Formula	Space group	System	Method	Result	lab value
brucite MgH2O2	P-3m1	+2% biaxial strain in the (0001) plane	PBE+D3(BJ)	shear modulus (Hill average) 41.28 GPa; Young's modulus (Hill average) 97.29 GPa; elastic constant C11 148.1 GPa; elastic constant C12 36.03 GPa; elastic constant C13 11.80 GPa	unstrained MgH2O2 (P-3m1): shear modulus = 33.4 GPa (Brillouin elastic constants); unstrained MgH2O2 (brucite (CdI2-type, trigonal), P-3m1): C12 = 44.4 GPa (single crystal, 300 K, Brillouin spectroscopy); unstrained MgH2O2 (brucite, trigonal, P-3m1): C11 = 156.7 GPa (single crystal, 300 K, Brillouin scattering), C13 = 12 GPa (single crystal, 300 K, Brillouin scattering)
Cu3TaS4	I-42m	-	GGA-PBEsol	shear modulus (Hill average) 19.52 GPa; Young's modulus (Hill average) 54.72 GPa; elastic constant C11 112.8 GPa; elastic constant C12 84.06 GPa; elastic constant C13 81.39 GPa	-
Al4P3N	R3m	-	GGA-PBEsol	shear modulus (Hill average) 44.34 GPa; Young's modulus (Hill average) 115.5 GPa; elastic constant C11 152.9 GPa; elastic constant C12 68.97 GPa; elastic constant C13 56.83 GPa	-
AlIn2P2Sb	I-4m2	-	PET-OMAD-S (machine-learned potential)	shear modulus (Hill average) 21.81 GPa; Young's modulus (Hill average) 58.44 GPa; elastic constant C11 95.69 GPa; elastic constant C12 37.65 GPa; elastic constant C13 48.90 GPa; elastic constant C33 84.05 GPa	-
fluorite-type PbF2	-	-	r2SCAN+rVV10	shear modulus (Hill average) 24.50 GPa; Young's modulus (Hill average) 66.80 GPa; elastic constant C11 116.3 GPa; elastic constant C12 63.97 GPa; elastic constant C44 23.44 GPa	shear modulus = 22.97 GPa (fluorite, 300 K, Hill average of single-crystal elastic constants, ultrasonic pulse), Young's modulus = 60.6 GPa (β), C11 = 88.8 GPa (fluorite, single crystal), C12 = 47.2 GPa (fluorite, single crystal), C44 = 24.54 GPa (fluorite, single crystal)
MoSeTe	R3m	-	PET-OMat-S+D3(BJ) (machine-learned potential)	shear modulus (Hill average) 37.01 GPa; Young's modulus (Hill average) 90.55 GPa; elastic constant C11 163.0 GPa; elastic constant C12 35.59 GPa; elastic constant C13 15.04 GPa; elastic constant C33 74.67 GPa	-
NbTaCN	P3m1	-	MACE-MPA-0 (machine-learned potential)	shear modulus (Hill average) 139.1 GPa; Young's modulus (Hill average) 365.8 GPa; elastic constant C11 529.0 GPa; elastic constant C12 232.8 GPa; elastic constant C13 222.3 GPa; elastic constant C33 558.0 GPa	-
HgCdTe2	P3m1	-	PET-OMAD-S (machine-learned potential)	shear modulus (Hill average) 11.69 GPa; Young's modulus (Hill average) 31.93 GPa; elastic constant C11 56.25 GPa; elastic constant C12 35.00 GPa; elastic constant C13 26.78 GPa; elastic constant C33 66.15 GPa	-